DFT results

Crystal & Space group & System & Theory & Remark & Result & measured \\
\hline
fluorite-type FeSi$_{2}$ & - & biaxially strained by +3.6% in the (001) plane & r2SCAN & - & wavenumber of the lowest-lying optical phonon at the Brillouin zone centre (negative if imaginary) 269.6 1/cm & - \\
Fe$_{5}$Hf & No. 216 & at 5 gigapascals & r²SCAN+rVV10 & - & mean atomic volume 12.8 Å³/atom & - \\
rock-salt OZn & No. 225 & - & rigid-ion Morse (force field) & - & mean atomic volume 9.1 Å³/atom & OZn (P63mc): volume 11.90 Å³/atom (293 K, diffraction) \\
Cu2CdSiS2Te2 & C2 & - & HSE06 & - & density 5.178 g/cc; mean distance to the closest neighbouring atom 2.348 Å; cell parameter a 12.36 Å; lattice parameter b 5.823 Å; length of lattice vector c 5.809 Å; lattice parameter β (conventional cell) 115.8 deg & - \\
CdMgSn & No. 129 & - & HSE06 & - & density of states N(E) averaged over approximately E$_{F}$ ± 0.4 eV 0.325 states/eV per atom & - \\
Ag$_{2}$CoInPd & No. 156 & - & HSE06 & - & magnetic moment 0.43 μB/atom & - \\
1T-PdTe$_{2}$ & - & uniaxial [0001] strain of -0.75% & HSE06 & - & wavenumber of the lowest-lying optical phonon at the Brillouin zone centre (negative if imaginary) 60.30 1/cm & - \\
CoCu$_{4}$Nb & No. 216 & - & PBEsol & - & theoretical E$_{gap}$ 0.00 eV & - \\
SiSn & P63mc & -1% biaxial strain in the (0001) plane & DSH & - & theoretical E$_{gap}$ 0.92 eV & - \\
Zr2NbTiSi4 & Pm & - & r2SCAN & - & total EPC strength λ 0.417; average distance an electron travels between collisions at 300 K 6.143 nm & - \\
CdPSbSn & No. 24 & - & LDA & - & mean atomic volume 28.3 Å³/atom & - \\
Rh$_{2}$TiZn & No. 123 & - & PET-MAD-S 1.6 (machine-learned potential) & - & formation energy per atom -0.83 eV per atom & - \\
Cl$_{4}$Sn & No. 121 & - & rVV10 & - & theoretical minimum direct energy gap 2.653 eV & - \\
Ba$_{2}$BrClO$_{2}$Zn & No. 8 & - & HSE06 & - & mean atomic volume 24.5 Å³/atom & - \\
Ba2SrSb2 & P-3m1 & - & vdW-DF2 & without LO-TO splitting & highest phonon wavenumber at q = 0 (without LO–TO splitting) 111 1/cm & - \\
InMgRhTi & No. 216 & in the MgTiRhAl lattice & DD-r²SCANH & - & theoretical E$_{gap}$ 0.97 eV & - \\
Sc2C & I41/amd & - & r2SCAN & - & density of states N(E) averaged over approximately E$_{F}$ ± 0.2 eV 0.467 states/eV per atom & - \\
O$_{4}$SnSr$_{3}$ & No. 38 & - & GW (G0W0@PBE) & - & theoretical minimum direct energy gap 3.168 eV & - \\
BPd & No. 139 & - & PBEsol & - & wavenumber of the lowest-lying optical phonon at the Brillouin zone centre (negative if imaginary) 103.2 1/cm & - \\
wurtzite MgTe & - & +1.5% biaxial strain in (0001), no Poisson relaxation & PBEsol & without LO-TO splitting & highest phonon wavenumber at q = 0 (without LO–TO splitting) 250 1/cm & - \\
zircon-type LuO$_{4}$P & No. 141 & at 8 gigapascals & optB88-vdW & - & mean atomic volume 11.1 Å³/atom & LuO4P (I41/amd) at ambient pressure: volume 11.40 Å³/atom (diffraction) \\
BaSrTe$_{2}$ & No. 123 & - & r2SCAN & - & wavenumber of the lowest-lying optical phonon at the Brillouin zone centre (negative if imaginary) 45.11 1/cm; average lattice thermal conductivity at 300 K 5.658 W/mK; 300 K lattice thermal conductivity (LTC) transverse to the c axis 5.858 W/mK; κ$_{L}$,c(300 K) 5.259 W/mK; mean κ$_{lat}$ of the monoisotopic crystal at T = 300 K 5.794 W/mK & - \\
CaGa3Al4 & P4/mmm & - & PET-OMat-S (machine-learned potential) & without LO-TO splitting & highest phonon wavenumber at q = 0 (without LO–TO splitting) 288 1/cm & - \\
Nb5Cr & Cmmm & - & PBEsol & - & density of states N(E) averaged over approximately E$_{F}$ ± 0.4 eV 1.247 states/eV per atom; G$_{VRH}$ 33.06 GPa; Young's modulus (Voigt–Reuss–Hill average) 93.73 GPa; highest phonon frequency at q = 0 for the cell used in the calculation 247.3 1/cm; ν$_{VRH}$ 0.417; v$_{L}$ (polycrystal) 5.191 km s⁻¹ & - \\